DFT results

## TiPtS2Te2 (P3m1)
rVV10 results
net magnetization: 0.05 μ_B/atom

## AgCuFe2O4 (P-6m2)
HSE06 results
remark: doubtful: the run may have ended in a false, metastable or unconverged electronic or spin state
enthalpy of formation: -0.98 eV per atom

## Mg2LiAlSe4 (Cm)
r2SCAN results
average of the 4 shortest interatomic distances from the Al site: 2.440 Å

## NaBiS2 (R-3m)
SCAN results
calculated band-gap energy: 1.64 eV
lab value: NaBiS2 (alloy, Fm-3m): band gap = 1.4 eV (nanostructure, optical absorption)

## CaMgAgAu (Cm)
PBEsol results
calculated band-gap energy: 0.00 eV

## Al2Se2Te (I4_1md)
HSE06 results
calculated band-gap energy: 3.34 eV

## BaPdAgCd (R3m)
TPSS results
enthalpy of formation: -0.33 eV per atom

## ZrIrZnIn (F-43m), +1% [110] uniaxial strain
PET-OMat-S (machine-learned potential) results
cell volume per atom: 17.7 Å³ per atom

## ordered Ge0.125Si0.875 (P-4m2), (001) biaxial strain, ε = +4.5%
r2SCAN results
cell volume per atom: 21.5 Å³ per atom

## Ag2PtCu2Al3 (Cmm2), in the Ir2PtCu2Al3 lattice
HSE06 results
N(E) within ~0.2 eV of E_F: 0.242 states/eV per atom

## VAlB (Cmcm)
r2SCAN results
intrinsic resistivity at 300 K: 20.9 μΩ-cm

## Ta3Nb5Pt2 (Amm2)
r2SCAN+SOC results
cell volume per atom: 17.4 Å³ per atom

## Rh2CuSn (P4/mmm)
r2SCAN+SOC results
N(E) within ~0.2 eV of E_F: 0.581 states/eV per atom
avg. Fermi velocity v_F: 2.869 10⁵ m/s

## MgYAu2Ga2 (P-3m1)
PBEsol results
N(E) within ~0.2 eV of E_F: 0.458 states/eV per atom
isotropic shear modulus μ (Hill approximation): 36.90 GPa
polycrystalline Young's modulus (Hill): 97.74 GPa
elastic constant C11: 186.0 GPa
elastic constant C12: 88.83 GPa
elastic constant C13: 65.19 GPa

## MgSbO3 (R-3)
SevenNet-0 (machine-learned potential) results
bulk modulus B_0: 135 GPa

## Ru2CuAl3 (Cmmm)
HSE06 results
remark: without LO-TO splitting
highest-frequency Γ mode without LO–TO splitting: 391 cm⁻¹

## WC-type HfS (P-6m2), +2.4% biaxial strain in the (11-20) plane, other dimensions held
r2SCAN results
N(E) within ~0.2 eV of E_F: 0.064 states/eV per atom
strain energy: 22.32 meV atom⁻¹
avg. in-plane stress (+ = tension): 8.257 GPa

## CaIrB (P-6m2)
N12 results
remark: without LO-TO splitting
highest-frequency Γ mode without LO–TO splitting: 641 cm⁻¹

## NaRhO2 (R3m)
MACE-MPA-0 (machine-learned potential) results
cell volume per atom: 11.7 Å³ per atom
lab value: NaRhO2 (R-3m): volume = 10.75 Å³/atom (diffraction)

## Cu2SnGaP4 (I-4)
BEEF-vdW results
cell volume per atom: 20.7 Å³ per atom

## ZrVMo (P3m1), in the ZrNbMo lattice
r2SCAN+rVV10 results
N(E) within ~0.2 eV of E_F: 1.202 states/eV per atom
avg. Fermi velocity v_F: 2.880 10⁵ m/s

## Rb2CsTcO4 (I-4)
revPBE0 results
cell volume per atom: 24.1 Å³ per atom

## CoPd2Al3 (P4/mmm)
r2SCAN results
density ρ: 7.339 g cm⁻³
average nearest-neighbor distance: 2.562 Å
average nearest-neighbor distance around Co (CN = 8): 2.480 Å

## LiSbTe2 (R-3m)
r2SCAN results
lowest ω_opt(Γ) (< 0 if imaginary): 18.32 cm⁻¹